Computed values

In the lab, bulk LiGaO2 (Pna21) shows a band gap of 5.2 eV. Calculations on lithium gallate(001) in P41212 (6.4 Å thick layer) with DFT-LDA yield a theoretical electronic band gap of 2.63 eV.

Calculations on PtSSn(001) in P213 (12.2 Å thick layer) with HSE yield a theoretical electronic band gap of 0.37 eV.

In the lab, bulk Zn2SiO4 (willemite, R-3) shows a band gap of 5.4 eV. With GGA-PBE, we obtain for the (010) surface of Zn2SiO4 in Pbam (14.1 Å film) a theoretical electronic band gap of 2.00 eV.

Calculations on BiGaO3(001) in C2/m (13.8 Å thick layer) with GGA-PBE yield a theoretical electronic band gap of 1.96 eV.

Experimentally, bulk GaPO4 (P3121) has a band gap of 7.1 eV. Calculations on gallium phosphate(110) in C2221 (5.0 Å thick layer) with HSE06@PBE yield a theoretical electronic band gap of 6.39 eV.

With SCAN, we obtain for GeSi5Sn2 in Cm a theoretical electronic band gap of 0.20 eV.

In experiments on bulk HfO2 (monoclinic, P21/c), the band gap is 5.7 eV. With GGA-PBE, we obtain for m-hafnium oxide(001) (7.8 Å thick layer) (remark: doubtful: the cells may differ in a second way, such as a distortion that only some of them made, so their differences needn't come from the stated change) a theoretical electronic band gap of 4.31 eV.

Calculations on lithium aluminum hydride(110) in P-43m (11.3 Å thick layer) with r²SCAN yield a theoretical electronic band gap of 4.34 eV.